First-principles data

Q: What does LDA give for N2 O1 Ti2 in Cmc2_1?
A: The mean electron effective mass is 0.90 m_e.

Q: What does PBE0@PBE give for BeZnO2 in P3m1 (-1.5% uniaxial strain along [1-100])?
A: The computed smallest direct gap is 4.656 eV.

Task: estimate the PBE result for ordered Na0.25Rb0.75H in Pmmm ([010] axis strained uniaxially by -0.5%) (remark: doubtful).
Answer: hole mass (harmonic mean over directions) 0.854 m_e

Task: estimate the PET-MAD-S 1.6 (machine-learned potential) result for As1 Nb1 O10 Ta2 in Amm2.
Answer: volume 15.9 Å³/atom

Q: What does PBEsol give for B1 In2 Sb3 in Imm2 ([001] axis strained uniaxially by -1.2%)?
A: The computed band gap is 0.00 eV.

Q: What does PBEsol+D3(BJ) give for Be1 Hg3 Mg3 Se7 in R3m (remark: doubtful: the gap is so narrow that the bands may be inverted)?
A: The hole mass (harmonic mean over directions) is 0.156 m_e.

Q: What does LDA give for ZrCo2 in Fd-3m (+0.5% biaxial strain in the (001) plane)?
A: The density of states within about 0.2 eV of the Fermi level is 1.249 states/eV per atom.

Q: What does MACE-MPA-0+D3(BJ) (machine-learned potential) give for ordered InSe0.5S0.5 in Cm?
A: The formation energy is -0.55 eV/atom.

Task: estimate the r²SCAN result for boron nitride (BN) in P6_3/mmc (+3.6% biaxial strain in (0001), no Poisson relaxation) (remark: doubtful).
Answer: hole mass (harmonic mean over directions) 1.320 m_e

Q: What does MACE-MPA-0+D3(BJ) (machine-learned potential) give for ordered In0.5Ga0.25Al0.25Sb in Fmm2 (ε_biax = +0.75% in the (001) plane)?
A: The energy relative to the unstrained cell is 0.589 meV/atom and the mean in-plane stress, positive in tension is 0.398 GPa.

Task: estimate the PBE result for ordered CdAl0.5In1.5O4 in R-3m.
Answer: volume 13.5 Å³/atom

Task: estimate the PBEsol result for Ti in P6/mmm.
Answer: elastic constant C13 59.74 GPa, elastic constant C33 258.7 GPa, elastic constant C44 52.90 GPa, Poisson's ratio (Hill average) 0.284, longitudinal speed of sound in a polycrystal 6.505 km/s and transverse speed of sound in a polycrystal 3.575 km/s
In the lab, it shows a C13 of 60.8 GPa (300 K, measured polycrystal stiffness), a C33 of 228.4 GPa (300 K, measured polycrystal stiffness) and a C44 of 70.5 GPa (300 K, measured polycrystal stiffness). In the lab, Ti (P63/mmc) shows a Poisson's ratio of 0.32 (commercially pure), a longitudinal speed of sound of 6130 m/s, or 6.13 km/s (293 K) and a transverse speed of sound of 3.125 km/s (polycrystal, 295 K).

Task: estimate the PBE result for ordered InAs0.2Sb0.8 in R3m.
Answer: density 5.371 g/cm³, mean distance to the nearest neighbour 2.812 Å, lattice constant a 4.633 Å, lattice constant c 56.69 Å and mean distance from the As site to its 4 nearest neighbours 2.757 Å

Q: What does MACE-MPA-0 (machine-learned potential) give for ordered Ba0.5Sr0.5PbO3 in Fm-3m (remark: without LO-TO splitting)?
A: The highest zone-center phonon frequency is 669 cm-1.

Q: What does GLLB-SC give for Cd2 Mg3 Se6 Zn1 in P1 (P1 atomic arrangement with 50% mixed pairs)?
A: The computed band gap is 2.94 eV.

Task: estimate the PBEsol result for C1 Cr1 N1 Ti1 in Cm (ε_biax = -2.4% in the (001) plane).
Answer: longest distance from Ti to its first shell of neighbours 2.088 Å and strain normal to the (001) plane 1.495 %

Task: estimate the PET-MAD-S 1.6 (machine-learned potential) result for ZrRh in Pm-3m.
Answer: elastic constant C11 137.4 GPa, elastic constant C12 152.2 GPa and elastic constant C44 27.43 GPa

Q: What does PBE give for Al2 Cs1 Ge2 La1 in Pmm2 (ε_biax = -1.2% in the (001) plane)?
A: The longest distance from Al to its first shell of neighbours is 2.785 Å and the strain normal to the (001) plane is 0.860 %.

Q: What does r²SCAN give for 2H-aluminium nitride?
A: The volume is 10.4 Å³/atom.
Experiment gives AlN (P63mc) a volume of 10.43 Å³/atom (diffraction).

Q: What does PET-MAD-S 1.6 (machine-learned potential) give for L12 LaPd3 (-3% biaxial strain in (001), no Poisson relaxation)?
A: The lowest optical phonon at the zone centre (negative if imaginary) is 103.9 cm⁻¹.

Q: What does PET-MAD-S 1.6 (machine-learned potential) give for Hg3 Pb2 Se5 in I-4m2 (remark: without LO-TO splitting)?
A: The highest zone-center phonon frequency is 163 cm-1.

Task: estimate the HSE06@PBE result for 3R-molybdenum(IV) telluride.
Answer: computed smallest direct gap 1.531 eV
In the lab, MoTe2 (P63/mmc) shows a smallest direct gap of 1.06 eV (spectroscopic ellipsometry).

Task: estimate the LDA result for Cu1 Ga1 N2 Rb1 in P-4m2 ([001] axis strained uniaxially by +2%) (remark: doubtful).
Answer: uniaxial stress, positive in tension 1.601 GPa

Q: What does HSE06@PBE give for Hg6 O7 Si2 in C2/m ([100] axis strained uniaxially by +0.8%)?
A: The computed band gap is 2.01 eV.

Q: What does r²SCAN give for hexagonal manganese monoarsenide?
A: The net magnetic moment is 1.71 μB/atom.
Measurements on it find a saturation moment per atom of 1.7 μB (NiAs type, extrapolated to 0 K, magnetization).

Task: estimate the PBE result for alpha-dimagnesium silicate (P = 5 GPa).
Answer: mean electron effective mass 0.41 m_e

Q: What does MACE-MPA-0+D3(BJ) (machine-learned potential) give for cesium hexaiodotellurate(IV) (Cs2TeI6) in Fm-3m?
A: The shear modulus (Hill average) is 6.03 GPa, the Young's modulus (Hill average) is 15.65 GPa, the elastic constant C11 is 18.02 GPa, the elastic constant C12 is 10.38 GPa, the elastic constant C44 is 8.19 GPa and the Poisson's ratio (Hill average) is 0.298.

Task: estimate the HSE06+D3(BJ)-ATM result for HfZrSn2S8 in Pm (-2% biaxial strain in the (001) plane).
Answer: computed smallest direct gap 1.965 eV

Task: estimate the vdW-DF-cx result for C3 Mo3 Pb2 Sn2 in P3m1.
Answer: density of states within about 0.2 eV of the Fermi level 0.492 states/eV per atom

Q: What does WC give for Al1 Se3 Y1 in Imma?
A: The computed smallest direct gap is 0.633 eV.

Task: estimate the PBEsol result for Y2AlN3 in R3.
Answer: mean electron effective mass 0.31 m_e

Q: What does PBE give for ordered Sn0.5Ge2.5Pb2 in I-4m2?
A: The density of states within about 0.2 eV of the Fermi level is 0.192 states/eV per atom.